Computed values

rhombohedral chromium trifluoride (R-3c), +2.4% equibiaxial strain in (0001) / DFT (PBEsol) / volume 12 Å³/atom
monoclinic MoNbS6W (Cm), +3% equibiaxial strain in (010) / r2SCAN+D3(BJ) / volume 19 Å³/atom
hexagonal hafnium disilicide (P6/mmm) / DFT (PBEsol) / volume 16 Å³/atom; vs measured: HfSi2 (Cmcm): volume = 16.23 Å³/atom (diffraction)
cubic AgAu2In (F-43m) / PBE+D3(BJ) / volume 18 Å³/atom
hexagonal Ga2Ni3Tb (P6/mmm) / DFT (PBE) / volume 15 Å³/atom
trigonal BGaPSb (P3m1) / PET-MAD-S 1.6 (machine-learned potential) / volume 19 Å³/atom
orthorhombic BiHf2KO6 (Pmm2), +3% uniaxial strain parallel to [010] / r2SCAN meta-GGA / volume 14 Å³/atom
La2Hf2O7 (Cmc21) / SevenNet-l3i5 (machine-learned potential) / volume 15 Å³/atom
NaLaZr2O6 (P4/mmm), at 9 GPa / DFT (PBE) (remark: doubtful) / volume 13 Å³/atom
TiPdPt2Si3Ge (Pm), -1.5% uniaxial strain along [001] / DFT (PBEsol) / volume 15 Å³/atom
trigonal Bi4GeTe7 (P-3m1), +3% equibiaxial strain in (0001) / DFT-LDA / volume 32 Å³/atom
D0c AlPt3 / MEAM (force field) (remark: doubtful) / volume 14 Å³/atom
γ-titanium aluminide / AM05 / volume 16 Å³/atom
orthorhombic Al3AsIn3P3Sb2 (Amm2) / DFT (PBE) / volume 27 Å³/atom
TiZn (R-3m) / DFT (PBE) / volume 16 Å³/atom
FeI2 (C2/m) / rVV10 / volume 31 Å³/atom